RPBE gives SrMgF4 (space group P21) a formation energy of -3.59 eV per atom.

Measurements on LiAlSi2O6 (C2/c) find a shear modulus of 72 GPa (spodumene, single crystal, 298 K, isotropic aggregate value) and a Poisson's ratio of 0.26 (spodumene, isotropic Voigt-Reuss-Hill average from single-crystal elastic constants). Measurements on LiAlSi2O6 (keatite type, P41212) find a Young's modulus of 118 GPa (ceramic). r²SCANh predicts that LiAlSi2O6 (space group C2/c) has an isotropic shear modulus of 87.1 GPa, an isotropic Young's modulus of 219 GPa, an isotropic Poisson's ratio of 0.257, an elastic constant C11 of 234 GPa, an elastic constant C12 of 99.9 GPa and an elastic constant C13 of 109 GPa.

As measured, Nb5Ga3 (I4/mcm) has a = 10.32, c = 5.06 Å (W5Si3 type). RPBE gives Nb5Ga3 (space group I4/mcm) a lattice constant a of 10.419 Å and a lattice constant c of 5.111 Å.

revPBE+D3 gives monoclinic Al2Mo3O12 (remark: D3 may have made this false) an electronic permittivity of 3.28.

r²SCAN0 gives CoFe2O4 (space group Imma) a calculated least direct gap of 3.54 eV.

Experimentally, PbSe (Fm-3m) has a smallest direct gap of 0.29 eV (rocksalt, 300 K, direct). LC-ωPBE gives rock-salt PbSe (space group Fm-3m) (structure relaxed with r2SCAN+rVV10) a calculated least direct gap of 4.41 eV.

Experiment gives NaF (Fm-3m) a = 4.62 Å (cubic). BLYP gives rock-salt NaF (space group Fm-3m) a lattice constant a of 4.714 Å.

rVV10 predicts that LaNiO2 (space group P4/mmm) has an isotropic shear modulus of 62.5 GPa, an isotropic Young's modulus of 164 GPa, an isotropic Poisson's ratio of 0.314, an elastic constant C11 of 283 GPa, an elastic constant C12 of 131 GPa and an elastic constant C13 of 69.1 GPa.

As measured, FeTe2 (Pnnm) has a = 5.26 Å (ε, oP6, on the paper's own axes). HSE06+D3 predicts that marcasite FeTe2 has a lattice constant a of 5.138 Å, a lattice constant b of 6.149 Å and a lattice constant c of 3.813 Å.

DFT (r2SCAN) predicts that Na2B8O13 (space group P21/c) has a lattice constant a of 8.364 Å, a lattice constant b of 17.773 Å, a lattice constant c of 6.496 Å and a cell angle β of 97.14 degrees.

DFT (LDA) predicts that MgZn2-type ScOs2 has a spin moment of Os of 0.00 μB.

Experimentally, Ga2Sn2S5 (Pna21) has a = 12.41, b = 6.22, c = 10.88 Å (diffraction, on the paper's own axes). r²SCAN+D4 predicts that Ga2Sn2S5 (space group Pna21) has a lattice constant a of 12.494 Å, a lattice constant b of 6.271 Å and a lattice constant c of 10.989 Å.